First-principles data

PBE+D3(BJ) gives a sheet of HfVS4 (space group P2/m) (1 layer) an energy of cleavage of 0.5 J/m2.
When bulk WS2 (3R, R3m) is measured, the smallest direct gap is 2.06 eV (77 K, A exciton transition energy, exciton binding not added). HSE06@PBE gives a 2D form of 3R-WS<sub>2</sub> (2 ML) a calculated min. direct gap of 2.389 eV.
DFT-PBE predicts that a slab cut parallel to the (010) plane of AlGaInAs<sub>3</sub> (film thickness ca. 10 Å, Miller indices {100} referred to the underlying tetragonal lattice) has an EA of 4.2 eV.
DFT-PBE predicts that cubic Laves phase V<sub>2</sub>Zr has a N(E) within ~0.4 eV of E<sub>F</sub> of 1.834 states/eV per atom.
Experimentally, GaTh2 (I4/mcm) has a = 7.481, c = 5.95 Å (diffraction). DFT-r2SCAN predicts that GaTh<sub>2</sub> (space group I4/mcm) has a length of lattice vector a of 7.546 Å and a c lattice constant of 5.848 Å.
r2SCAN+rVV10 predicts that V<sub>Mo</sub><sup>0</sup> in Co<sub>6</sub>MoTa (space group P4/mmm) (32-atom supercell, referenced to the pure elements) (remark: doubtful: it includes the strain energy of another functional's geometry) has a formation energy E<sub>f</sub> of 2.6 eV.
DFT-HSE06 predicts that zinc-blende BP(110) surface (4.8 Å thick layer) has a WF of 6.4 eV.
HSE06@PBE predicts that Bi<sub>2</sub>Sb<sub>2</sub>S<sub>3</sub>Te<sub>3</sub> (space group Cm) has a calculated width of the largest electronic gap close to E<sub>F</sub> of 0.552 eV and a calculated HOMO-LUMO energy gap ΔE<sub>HL</sub> of 0.552 eV.
AM05 predicts that cubic TiC has a N(E) within ~0.4 eV of E<sub>F</sub> of 0.160 states/eV per atom.
PBE+D3 predicts that the (100) surface of Ga3PAs2 (space group Imm2) (6.0 Å film) has a calculated band-gap energy of 0.4 eV.
DFT-PBEsol gives Cu<sub>2</sub>LaGe<sub>2</sub>(100) surface (space group I4/mmm) (4.2 Å thick layer) a WF of 4.0 eV.
DFT-r2SCAN gives BAlN<sub>2</sub>(010) surface (space group Pmn2<sub>1</sub>) (15.1 Å thick layer) an EA of 4.7 eV.
DFT-r2SCAN gives SrCu2Sb2 (space group P4/nmm) an atomic volume of 22 A^3/atom.
revPBE gives the (110) surface of Mo (space group Im-3m) (17.6 Å film) a N(E) within ~0.2 eV of E<sub>F</sub> of 0.761 states/eV per atom.
PET-OMat-S (machine-learned potential) gives Si<sub>4</sub>Ge<sub>3</sub>C (space group P-43m) a formation energy per atom of 0.2 eV per atom.
DFT-PBEsol gives TiZrSi<sub>4</sub>(010) surface (space group Amm2) (9.0 Å thick layer) a WF of 4.4 eV.